| Compound | Symmetry | Method | Volume [Å³/atom] | measured |
|---|---|---|---|---|
| monoclinic BaSr3Ge2As4 | P21, monoclinic | PBEsol+D3(BJ) | 26.5 | - |
| hcp Li | - | PET-OMat-S (machine-learned potential) | 20.1 | volume = 21.34 Å³/atom (78 K, diffraction) |
| tetragonal Zr4CuGa | P4/mcc, tetragonal | GGA-PBEsol | 19.0 | - |
| CaLa4Zn5 | P4/mmm | r²SCAN+rVV10 | 25.7 | - |
| rhombohedral Ni2Cu2Al3 | R3m, rhombohedral | PET-OMat-S (machine-learned potential) | 13.0 | - |
| monoclinic InAlS3 | C2/m, monoclinic | r²SCAN+D3(BJ)-ATM | 23.3 | - |
| Cu2Si | P4/nmm | r²SCAN | 12.7 | - |
| monoclinic SnTe5 | P2/m, monoclinic | r²SCAN | 33.1 | - |